First-principles data

Crystal  Symmetry  experiment  Method  Formation energy [eV/atom]
La4Cu6MnS10  #2  -  PBE+U  -1.24
tetragonal CsPb2Br5  #140  -  HSE06+D3  -1.28
CeOs4P12  #204  -  OFR2  -0.67
Ba2Cu3O4Cl2  #139  -  vdW-DF3-opt2  -1.70
pyrite iron disulfide  #205  formation enthalpy = -178.2 kJ/mol  r²SCAN+D4  -0.56
magnesium antimonide (Mg3Sb2)  #164  formation enthalpy = -68 kcal/mol  PBE  -0.38
pyrite-type platinum diarsenide  -  formation enthalpy = -176 kJ/mol, or -0.607 eV per atom (give or take 0.051, at 298 K, from decomposition pressures by torsion effusion)  r²SCAN+D3  -0.61
C40 CrSi2  P6222  formation enthalpy = -80 kJ/mol, or -0.276 eV/atom (298 K)  PBE+D3  -0.50
thenardite (Na2SO4)  Fddd  formation enthalpy = -1387.2 kJ/mol (V, 298 K)  r²SCAN+D4  -2.00
ErPdSb  #216  -  vdW-DF2  -0.99
corundum-type Mg4Ta2O9  #165  -  r²SCAN+rVV10  -3.14
potassium tetraborate (K2B4O7)  #2  K2B4O7 (phase not stated): formation enthalpy = -3326.3 kJ/mol (298 K)  LAK  -2.54